With B3PW91, we obtain for Cu<sub>4</sub>I<sub>3</sub>Cl (space group P-43m) (-1.5% biaxial strain in the (001) plane) (remark: doubtful: differences from other cells or methods may come from unequal k-meshes, smearings or other settings) a calculated smallest direct gap of 2.597 eV. With MACE-MPA-0 (machine-learned potential), we obtain for Ga<sub>4</sub>Al<sub>2</sub>N<sub>3</sub>AsP<sub>2</sub> (space group R3) (+2.4% biaxial strain in the (0001) plane) an elastic strain energy of 8.312 meV per atom and an avg. in-plane stress (+ = tension) of 3.464 GPa. Calculations on Ag<sub>5</sub>Pt<sub>2</sub> (space group I4/mmm) (on the lattice of Ag5Cu2) with r²SCAN+SOC yield a density of states within about 0.2 eV of the Fermi energy of 0.513 states/eV per atom. With DFT-PBEsol, we obtain for Na<sub>2</sub>Zn<sub>2</sub>GeSn (space group P-6m2) a mass density of 4.932 g/cm3, a mean nearest-neighbour distance of 2.782 Å, a unit-cell edge length a of 4.539 Å, a c-axis length of 6.946 Å and a mean distance d<sub>avg</sub> of the 12 nearest atoms from the Na site of 3.144 Å. When CO2 (alpha-CO2 (cubic), Pa-3) is measured, the highest zone-centre phonon is 2344 cm⁻¹ (film, 65 K, infrared transmission spectroscopy). With r²SCAN+D3(BJ), we obtain for CO<sub>2</sub> (space group Pnma) (at 2 GPa) (remark: without LO-TO splitting) a maximum zone-center phonon frequency (no LO-TO splitting) of 2428 cm^-1. With DFT-HSE06, we obtain for LaGd<sub>3</sub>Cd<sub>12</sub> (space group P-6m2) a density of states within about 0.4 eV of the Fermi energy of 0.458 states/eV per atom, a degree of spin polarisation around E<sub>F</sub> of -6.99 % and a maximum atom-resolved spin moment of 7.252 μ_B. With DFT-r2SCAN, we obtain for TaNi<sub>6</sub>Ge (space group P4/mmm) an enthalpy of formation of -0.3 eV atom⁻¹. With DFT-r2SCAN, we obtain for Mo<sub>11</sub>Cr (space group Cmmm) a mass density of 9.972 g/cm3, a mean nearest-neighbour distance of 2.692 Å, a unit-cell edge length a of 4.431 Å, a unit-cell edge length b of 13.28 Å, a c-axis length of 6.269 Å and an average Mo-site bond length (first coordination sphere) of 2.836 Å. With PET-OMat-S (machine-learned potential), we obtain for FeCoPt<sub>4</sub>Ni<sub>4</sub> (space group P4mm) a frequency of the lowest Γ-point optical mode (negative values denote imaginary frequencies) of 44.83 cm^-1. Calculations on CdHg<sub>2</sub>S<sub>2</sub>Se (space group R3m) with DFT-PBEsol yield a cell volume per atom of 26 Å^3/atom. Calculations on alpha-O (space group C2/m) (+2% uniaxial strain along [010], other dimensions held) with rVV10 (remark: doubtful: a control may not isolate what it is meant to, or may not be quite as described) yield an elastic strain energy of 3.498 meV per atom and a uniaxial normal stress (compression negative) of -0.001 GPa. Calculations on TlMnF<sub>6</sub> (space group R-3) with DFT-PBEsol yield a bulk modulus B<sub>0</sub> of 6 GPa.